Computed values

crystal	space group	system	functional	remark	result	expt.
FeCoNi₃	No. 44	-	GGA-PBEsol	-	magnetic moment per atom 1.22 Bohr magnetons per atom	-
BaGe₂As₂	No. 105	-	SOGGA11	doubtful: the gap is so narrow that the bands may be crossed or inverted	calculated electronic band gap 0.11 eV	-
ordered PbGe₀.₂Sn₀.₈	No. 160	-	GGA-PBEsol	-	density of states within about 0.2 eV of the Fermi energy 0.216 states/eV per atom	-
iron carbide (Fe₃C)	No. 167	spins parallel	r²SCAN	doubtful	volume per atom 10.3 Å³ per atom	Fe3C (Pnma): volume = 9.67 Å³/atom (120 K, diffraction)
tantalum pentoxide (Ta₂O₅)	No. 51	-	GGA-PBEsol	-	harmonic mean of the directional hole effective masses 1.765 mₑ	-
VCr₇	No. 139	at 2 GPa	GGA-PBEsol	-	density of states within about 0.2 eV of the Fermi energy 0.596 states/eV per atom	-
Cd₂HgZnS₄	No. 6	+1.5% biaxial strain in the (001) plane	GGA-PBEsol	-	volume per atom 23.8 Å³ per atom	-
Hf₅Co	No. 65	-	HSE	-	density of states within about 0.2 eV of the Fermi energy 0.872 states/eV per atom	-
Ag₂HfTeO₆	No. 146	-	GGA-PBEsol	-	median of the optical transition energies 6.162 eV	-
ScHfNO2	I212121	-	GGA-PBEsol	-	volume per atom 12.0 Å³ per atom	-
As₄SO₇	No. 2	-	rev-vdW-DF2	-	me* 1.53 mₑ	-
tetragonal SnTiO3	P4mm	-	AM05	-	lowest zone-center optical phonon frequency (negative if imaginary) 86.46 cm⁻¹	-